Calculated properties

crystal & space group & case & functional & remark & result & observed \\
\hline
BaMnO3 & P6_3mc & - & PBEsol & - & largest spin moment on one atom 2.687 μB & BaMnO3 (hexagonal, P63/mmc): ordered moment = 3 μB (for Mn, 1.8 K) \\
ordered GeSe0.5Te0.5 & P4/mmm & - & PBEsol & - & bulk modulus 62 GPa & GeSe0.5Te0.5 (alloy, R3m): bulk modulus = 43 GPa (synchrotron powder XRD in a diamond anvil cell) \\
beta-BiPd & - & uniaxial strain ∥ [100]: +0.5% & PBE & - & longest distance from Bi to its first shell of neighbours 3.304 Å; mean transverse strain -0.220 % & - \\
wurtzite ZnSe & P63mc & +0.75% biaxial strain in the (0001) plane & PBE & - & volume 24.5 Å³ per atom & unstrained ZnSe (P63mc): volume = 22.39 Å³/atom (diffraction) \\
Pb2ZrTiO6 & P4mm & (001) biaxial strain, ε_∥ = -3%, ε_⊥ = 0 & HSE06 & - & calculated band gap 3.69 eV & - \\
Ga3NPAs & P3m1 & (11-20) in-plane biaxial strain of -1.2% & PBEsol & - & volume 17.9 Å³ per atom & - \\
Al5BN6 & R3 & - & LDA & - & calculated band gap 4.57 eV & - \\
FeCoPtNi & Pmmm & (001) in-plane biaxial strain of +1.5% & rVV10 & - & magnetic moment 1.40 μB per atom & unstrained Fe0.25Co0.25Ni0.25Pt0.25 (alloy, Fm-3m): saturation moment per atom = 1.456 μB (50 K, isothermal magnetization curve) \\
YHfRu2 & P4/mmm & (001) biaxial strain, ε_∥ = -3.6%, ε_⊥ = 0 & rVV10 & - & density of states within about 0.2 eV of the Fermi level 0.374 states/eV per atom; mean Fermi velocity 7.382 10⁵ m/s & - \\
CoAuTe4 & P21/c & - & PET-OMat-S (machine-learned potential) & - & lowest optical phonon at the zone centre (negative if imaginary) 29.59 cm⁻¹ & - \\
ScNbSi2 & Pmc21 & - & PBE & - & lattice constant a 3.730 Å; lattice constant b 5.183 Å; lattice constant c 6.785 Å; density 4.912 g/cm³; mean distance to the nearest neighbour 2.546 Å; shortest distance from Si to its first shell of neighbours 2.427 Å & - \\
ordered Si0.5Ge0.5 & Pmma & (100) in-plane biaxial strain of +2.4% & PW91 & without LO-TO splitting & highest zone-center phonon 453 cm⁻¹ & Si0.5Ge0.5 (diamond-type random alloy, Fd-3m): highest zone-centre phonon = 490 cm⁻¹ (film, 300 K, Raman scattering) \\
In2Ga2Se3Te & P3m1 & - & r2SCAN & doubtful: it includes the strain energy of another functional's geometry & formation energy -0.57 eV per atom & - \\
ZrWN2 & Pmm2 & - & LDA & - & density of states within about 0.2 eV of the Fermi level 0.084 states/eV per atom & - \\
Co3Pd3In2Bi2 & Pmm2 & - & PET-OMat-S (machine-learned potential) & - & volume 18.7 Å³ per atom & - \\
h-MgO & P63/mmc & +0.75% uniaxial strain along [0001] & PBE & - & mean transverse strain -0.188 % & - \\
MnWSb2 & P-3m1 & under an applied pressure of 3 GPa & PBE & doubtful: the k-mesh, or the interpolation on it, may be too coarse & density of states at the Fermi level 0.836 states/eV per atom; mean Fermi velocity 2.897 10⁵ m/s; spin polarisation near the Fermi level -40.84 % & - \\
ordered HgS0.625Se0.375 & P3m1 & - & PBEsol & - & lattice constant a 4.229 Å; lattice constant c 27.69 Å; density 7.752 g/cm³; mean distance to the nearest neighbour 2.569 Å; shortest distance from Hg to its first shell of neighbours 2.539 Å; longest distance from Hg to its first shell of neighbours 2.663 Å & - \\
Mn7ZnO12 & R-3 & - & r2SCAN & - & largest spin moment on one atom 3.850 μB & - \\
Fe3Co3Pt2 & Pmmm & +0.75% uniaxial strain along [100] & PBEsol & - & longest distance from Pt to its first shell of neighbours 2.593 Å & - \\
BaSr2CrO5 & I4/mcm & - & PBE+U & - & formation energy -2.84 eV per atom & - \\
CaMnCO4 & Ccc2 & - & PBE+U & - & magnetic moment 0.00 μB per atom & - \\
orthorhombic Ca3NAs & - & - & PBE0@PBE & - & calculated smallest direct gap 2.568 eV & - \\
GeSSe & - & free-standing 2D crystal, fixed SnSSe cell & PET-MAD-S 1.6 (machine-learned potential) & - & lowest optical phonon at the zone centre (negative if imaginary) 68.25 cm⁻¹ & - \\
Sn2WMoS8 & Pmm2 & - & rev-vdW-DF2 & - & density of states within about 0.4 eV of the Fermi level 0.378 states/eV per atom & - \\
HfZrB2 & P4/mmm & - & PBE & - & volume 14.4 Å³ per atom & - \\
Sc5N4P & R-3m & (11-20) in-plane biaxial strain of +1.5% & PBE & - & density of states within about 0.2 eV of the Fermi level 0.179 states/eV per atom; energy relative to the unstrained cell 5.632 meV/atom; mean in-plane stress, positive in tension 4.672 GPa & - \\
Y2GeSnO7 & Cm & (010) in-plane biaxial strain of -2.25% & HSE06@PBE & - & calculated band gap 5.11 eV & - \\
Fe3Pd2 & I4/mmm & - & EAM (force field) & without LO-TO splitting & highest zone-center phonon 270 cm⁻¹ & - \\
ordered Mg0.5Cd0.5S & R3m & (10-10) in-plane biaxial strain of +3% & PBEsol & - & lattice constant c 20.42 Å; density 3.437 g/cm³; mean distance to the nearest neighbour 2.488 Å; shortest distance from Cd to its first shell of neighbours 2.532 Å; longest distance from Cd to its first shell of neighbours 2.554 Å; strain normal to the (10-10) plane -3.253 % & - \\
K2Na2H4SeS3 & Cm & - & PBE & - & volume 22.0 Å³ per atom & - \\
PbSnSbF & Amm2 & - & LDA & - & calculated band gap 0.00 eV & - \\